Computed values

At the PBE level, trigonal tellurium (P3_121, no. 152) (+2% biaxial strain in the (0001) plane) shows a (0001) out-of-plane strain of -1.203 %.
At the PBE+D3 level, SrPbCuO3 (Imm2) (at 10 GPa) shows a cell volume per atom of 14.0 Å^3/atom.
According to PBE, a sheet of HfNbS4 has a density of states N(E) averaged over approximately EF ± 0.2 eV of 0.380 states/eV per atom.
According to PBEsol, Cd4S3Se (P3m1, no. 156) has a cell volume per atom of 25.5 Å^3/atom.
At the PBE level, Ba2AlTaO6 (P4/mmm) shows a lowest q = 0 optical phonon frequency ν_opt (minus sign if imaginary) of 97.93 1/cm, a mean high-frequency relative permittivity of 4.902 and a n∞ (orientational average) of 2.214.
According to PBEsol, Y3Ni13B2 (P6/mmm, no. 191) (at 3 GPa) has a cell volume per atom of 12.1 Å^3/atom.
According to PBEsol, Lu2FeCoC2 (Pmmm, no. 47) (+1.2% biaxial strain in the (100) plane) has a spin polarisation near the Fermi level of -26.85 %, a largest on-site spin moment of 1.164 μ_B, a strain energy of 4.592 meV/atom and a mean biaxial stress (tension positive) of 4.244 GPa.
According to optB88-vdW, Sn2SSe3 (P2/m, no. 10) (+2.4% biaxial strain in the (001) plane) (remark: doubtful: the gap is so narrow that the bands may be inverted) has an effective mass of electrons of 0.07 m_0.
At the r²SCAN level, C14 NbFe2 (+2.25% shear strain between [0001] and [1-100]) shows a density of states N(E) averaged over approximately EF ± 0.4 eV of 0.968 states/eV per atom, a spin polarisation near the Fermi level of 23.43 % and a largest on-site spin moment of 2.438 μ_B.
According to PET-MAD-S 1.6 (machine-learned potential), In2PSb (P3m1, no. 156) (at 3 GPa) has a cell volume per atom of 28.6 Å^3/atom.
According to SevenNet-l3i5 (machine-learned potential), Ta2NbVO10 (Pm, no. 6) (+1.5% uniaxial strain along [001], other dimensions held) has a strain energy of 2.772 meV/atom and a tension-positive uniaxial stress of 4.210 GPa.
At the PBEsol level, MnTi2O4 spinel shows a cell volume per atom of 10.8 Å^3/atom.
Experiment gives ScN (Fm-3m) a Debye temperature of 721 K. According to PBEsol, zinc-blende scandium nitride has a transverse elastic wave velocity in the polycrystal of 3.577 km s⁻¹ and a θD from the mean sound velocity of 495.0 K.
Experiment gives unstrained HfC (B1 NaCl, Fm-3m) a C12 of 114 GPa (298 K). Experiment gives unstrained HfC (Fm-3m) a shear modulus of 193 GPa (300 K), a C11 of 500 GPa and a C44 of 180 GPa. Experiment gives unstrained HfC (cubic, Fm-3m) a Poisson's ratio of 0.18. Experiment gives unstrained HfC (rock salt, Fm-3m) a Young's modulus of 424 GPa. At the PET-OMat-S (machine-learned potential) level, HfC (hafnium carbide) (Fm-3m, no. 225) (on the lattice of NbC) shows a shear modulus (VRH average) of 219.9 GPa, a polycrystalline Young's modulus (Hill) of 543.4 GPa, an elastic stiffness c11 of 736.6 GPa, an elastic stiffness c12 of 144.8 GPa, an elastic stiffness c44 of 180.1 GPa and a VRH Poisson's ratio of 0.235.
According to PBE0@PBE, BiPS4 (bismuth thiophosphate) (Cmcm, no. 63) has a calculated minimum vertical band gap of 2.962 eV.
According to GLLB-SC, AlScTa2O8 (P2, no. 3) (at 4 GPa) has a calculated minimum vertical band gap of 6.566 eV.
At the r²SCAN level, rock-salt HfN (Fm-3m) shows a density of states N(E) averaged over approximately EF ± 0.2 eV of 0.300 states/eV per atom and a mean magnitude of the group velocity on the Fermi surface of 11.06 10⁵ m/s.
According to LDA, WTiN2 (P-3m1, no. 164) has a calculated bandgap of 0.00 eV.
At the PET-OMAD-S (machine-learned potential) level, V3CB2 (Amm2, no. 38) shows a lowest q = 0 optical phonon frequency ν_opt (minus sign if imaginary) of 172.3 1/cm.
Experimentally, CoSi (P213) has a density of 6.5 g/cm³ (B20) and a = 4.447 Å (FeSi type (B20), X-ray diffraction). At the PBE level, B20 cobalt monosilicide (P2_13, no. 198) shows a D_calc of 6.648 g/cm3, a mean NN distance of 2.316 Å, a cell parameter a of 4.430 Å and a ⟨d⟩ from the Co site to its 7 NNs of 2.374 Å.
At the PBE+D3(BJ) level, MgAl2S2Se2 (R-3m, no. 166) (-2.4% biaxial strain in the (0001) plane, other dimensions held) shows a lowest q = 0 optical phonon frequency ν_opt (minus sign if imaginary) of 42.01 1/cm.
At the SevenNet-0 (machine-learned potential) level, InCuO (Pma2, no. 28) shows a lowest q = 0 optical phonon frequency ν_opt (minus sign if imaginary) of -43.94 1/cm.
According to PET-OMat-S (machine-learned potential), Cs2PbSnCl6 (P4/mmm, no. 123) has a shear modulus (VRH average) of 9.32 GPa, a polycrystalline Young's modulus (Hill) of 24.51 GPa, an elastic stiffness c11 of 48.44 GPa, an elastic stiffness c12 of 8.74 GPa, an elastic stiffness c13 of 8.88 GPa and an elastic stiffness c33 of 48.75 GPa.
At the PBEsol level, Si5C7 (Cm, no. 8) shows a cell volume per atom of 10.4 Å^3/atom.